Computed values

[SevenNet-0 (machine-learned potential)] La2CdS4 in Fd-3m: longitudinal wave velocity of the polycrystalline aggregate = 4.167 km s⁻¹, transverse wave speed cT in a polycrystalline solid = 2.084 km s⁻¹, Debye temperature ΘD from the average sound velocity = 225.4 K
[EAM (force field)] cubic ZrFeCo₄ in F4̄3m, #216: longitudinal wave velocity of the polycrystalline aggregate = 5.865 km s⁻¹, transverse wave speed cT in a polycrystalline solid = 2.920 km s⁻¹, Debye temperature ΘD from the average sound velocity = 419.8 K
[r²SCAN] monoclinic Co₃PdNi₂ in P2/m, #10: longitudinal wave velocity of the polycrystalline aggregate = 5.566 km s⁻¹, transverse wave speed cT in a polycrystalline solid = 2.634 km s⁻¹, Debye temperature ΘD from the average sound velocity = 390.6 K
[MACE-MPA-0 (machine-learned potential)] Zr4Pd7Ge6 in Im-3m: longitudinal wave velocity of the polycrystalline aggregate = 5.048 km s⁻¹, transverse wave speed cT in a polycrystalline solid = 2.533 km s⁻¹, Debye temperature ΘD from the average sound velocity = 329.6 K
[PET-OMat-S (machine-learned potential)] cubic V₃Cr₅ in Im3̄m, #229: longitudinal wave velocity of the polycrystalline aggregate = 6.469 km s⁻¹, transverse wave speed cT in a polycrystalline solid = 2.957 km s⁻¹, Debye temperature ΘD from the average sound velocity = 431.7 K
[PET-OMAD-S (machine-learned potential)] cubic LaAg₅ in F4̄3m, #216: longitudinal wave velocity of the polycrystalline aggregate = 3.640 km s⁻¹, transverse wave speed cT in a polycrystalline solid = 1.765 km s⁻¹, Debye temperature ΘD from the average sound velocity = 217.9 K
[SevenNet-0 (machine-learned potential)] cubic TaRu₇ in Fm3̄m, #225: longitudinal wave velocity of the polycrystalline aggregate = 4.912 km s⁻¹, transverse wave speed cT in a polycrystalline solid = 1.482 km s⁻¹, Debye temperature ΘD from the average sound velocity = 206.5 K
[GFN1-xTB (tight binding)] cubic copper in Fm3̄m, #225: longitudinal wave velocity of the polycrystalline aggregate = 3.538 km s⁻¹, transverse wave speed cT in a polycrystalline solid = 1.487 km s⁻¹, Debye temperature ΘD from the average sound velocity = 207.9 K [expt.: longitudinal speed of sound 4.76 km/s (polycrystal, 295 K), transverse speed of sound 2325 m/s (298 K, annealed), Debye temperature 343 K (calorimetric, low temperature)]
[PET-OMat-S (machine-learned potential)] cubic CrNbZn₄ in F4̄3m, #216: longitudinal wave velocity of the polycrystalline aggregate = 5.034 km s⁻¹, transverse wave speed cT in a polycrystalline solid = 3.040 km s⁻¹, Debye temperature ΘD from the average sound velocity = 410.1 K
[GGA-PBEsol] monoclinic ordered RbTe₀.₇₅Se₀.₂₅ in Pm, #6: longitudinal wave velocity of the polycrystalline aggregate = 2.442 km s⁻¹, transverse wave speed cT in a polycrystalline solid = 1.419 km s⁻¹, Debye temperature ΘD from the average sound velocity = 141.2 K
[MACE-MPA-0 (machine-learned potential)] cubic Mo₄NiGaS₈ in F4̄3m, #216: longitudinal wave velocity of the polycrystalline aggregate = 6.083 km s⁻¹, transverse wave speed cT in a polycrystalline solid = 3.030 km s⁻¹, Debye temperature ΘD from the average sound velocity = 391.5 K
[SevenNet-0 (machine-learned potential)] cubic NaBaHfNbO₆ in F4̄3m, #216: longitudinal wave velocity of the polycrystalline aggregate = 6.616 km s⁻¹, transverse wave speed cT in a polycrystalline solid = 3.580 km s⁻¹, Debye temperature ΘD from the average sound velocity = 494.6 K
[MACE-MPA-0+D3(BJ) (machine-learned potential)] cubic Sr₂LuFeO₆ in Fm3̄m, #225: longitudinal wave velocity of the polycrystalline aggregate = 5.829 km s⁻¹, transverse wave speed cT in a polycrystalline solid = 3.249 km s⁻¹, Debye temperature ΘD from the average sound velocity = 458.3 K
[MACE-MPA-0 (machine-learned potential)] Ba3SnO5 in P-43m (remark: doubtful: the cell is unstable against strain in DFT): longitudinal wave velocity of the polycrystalline aggregate = 3.619 km s⁻¹, transverse wave speed cT in a polycrystalline solid = 0.714 km s⁻¹, Debye temperature ΘD from the average sound velocity = 87.55 K
[r²SCAN] cubic ScCo₂Sn in Pm3̄m, #221 (remark: doubtful): longitudinal wave velocity of the polycrystalline aggregate = 5.336 km s⁻¹, transverse wave speed cT in a polycrystalline solid = 3.050 km s⁻¹, Debye temperature ΘD from the average sound velocity = 407.6 K
[GGA-PBEsol] cubic Ti₆Tl₂O in Fm3̄m, #225: longitudinal wave velocity of the polycrystalline aggregate = 5.015 km s⁻¹, transverse wave speed cT in a polycrystalline solid = 2.504 km s⁻¹, Debye temperature ΘD from the average sound velocity = 333.3 K
[r²SCAN] orthorhombic Ca₂MgCo₂ in Immm, #71 (remark: doubtful: it relaxed to a cell whose proportions differ from the given one's by over 8%): longitudinal wave velocity of the polycrystalline aggregate = 4.843 km s⁻¹, transverse wave speed cT in a polycrystalline solid = 2.758 km s⁻¹, Debye temperature ΘD from the average sound velocity = 326.9 K
[PET-OMAD-S (machine-learned potential)] cubic WZn₆ in Fm3̄m, #225: longitudinal wave velocity of the polycrystalline aggregate = 4.541 km s⁻¹, transverse wave speed cT in a polycrystalline solid = 2.477 km s⁻¹, Debye temperature ΘD from the average sound velocity = 329.7 K
[PET-OMat-S (machine-learned potential)] cubic K₃SeF in Pm3̄m, #221: longitudinal wave velocity of the polycrystalline aggregate = 3.979 km s⁻¹, transverse wave speed cT in a polycrystalline solid = 2.347 km s⁻¹, Debye temperature ΘD from the average sound velocity = 255.9 K
[GGA-PBEsol] trigonal RbCrS₂O₈ in P3̄, #147: longitudinal wave velocity of the polycrystalline aggregate = 4.375 km s⁻¹, transverse wave speed cT in a polycrystalline solid = 2.770 km s⁻¹, Debye temperature ΘD from the average sound velocity = 377.8 K
[PET-MAD-S 1.6 (machine-learned potential)] cubic Rh₇Al in Fm3̄m, #225: longitudinal wave velocity of the polycrystalline aggregate = 6.042 km s⁻¹, transverse wave speed cT in a polycrystalline solid = 3.431 km s⁻¹, Debye temperature ΘD from the average sound velocity = 475.5 K
[PET-MAD-S 1.6 (machine-learned potential)] cubic calcium boride in Pm3̄m, #221, on the lattice of BaB6: longitudinal wave velocity of the polycrystalline aggregate = 9.892 km s⁻¹, transverse wave speed cT in a polycrystalline solid = 5.827 km s⁻¹, Debye temperature ΘD from the average sound velocity = 861.3 K [expt.: unstrained CaB6 (Pm-3m): Debye temperature 700 K (diffraction, x-ray)]
[LDA] rock-salt lead monotelluride in Fm3̄m, #225: longitudinal wave velocity of the polycrystalline aggregate = 3.212 km s⁻¹, transverse wave speed cT in a polycrystalline solid = 1.861 km s⁻¹, Debye temperature ΘD from the average sound velocity = 193.2 K [expt.: longitudinal speed of sound 2900 m/s (NaCl type), transverse speed of sound 1559 m/s, Debye temperature 136 K (from elastic constants, ultrasonic wave velocity)]
[MACE-MPA-0 (machine-learned potential)] cubic La₆C₂SnSb in Fm3̄m, #225: longitudinal wave velocity of the polycrystalline aggregate = 3.757 km s⁻¹, transverse wave speed cT in a polycrystalline solid = 2.012 km s⁻¹, Debye temperature ΘD from the average sound velocity = 222.1 K